| Crystal | Symmetry | System | Method | Result |
|---|---|---|---|---|
| U3BC3 | P4/nmm | pH: 7 | a Pourbaix diagram (r²SCAN, with tabulated energies of ions and oxides) | Pourbaix decomposition energy at pH 7 and 0 V 2.78 eV atom⁻¹; atomic fraction lost to dissolution or gas evolution at pH 7 and 0 V (excluding O and H) 57 %; volume of O-bearing solid corrosion products normalized to the volume of material consumed (pH 7, 0 V) 1.3 |
| Tl2TaWO6 | Imma, #74 | - | r²SCAN+U | net spin moment 0.06 Bohr magnetons per atom |
| Li2TiO3 | Cmc21 | - | DFT-PBE | calculated direct band gap 4.12 eV |
| Cs2CdPdCl6 | Fm-3m, #225 | - | DFT-r2SCAN | density 4.20 g cm⁻³; E_hull (compound itself excluded from the hull) 32 meV atom⁻¹; E_coh per atom 2.98 eV atom⁻¹ |
| Sc2Co17 | R-3m | - | DFT-r2SCAN | density 7.91 g cm⁻³; E_hull (compound itself excluded from the hull) 14 meV atom⁻¹; E_coh per atom 4.73 eV atom⁻¹; N(EF) 0.84 per eV per atom |
| Ru2Ga3 | I4/mmm | no spin | DFT-r2SCAN | volume 13.8 Å³/atom |
| CsAg2Br3 | Cmcm, #63 | - | r²SCAN+rVV10 | volume 32.8 Å³/atom |
| NaLi2AlH6 | P21/c, #14 | - | DFT-r2SCAN | E_form -0.30 eV atom⁻¹ |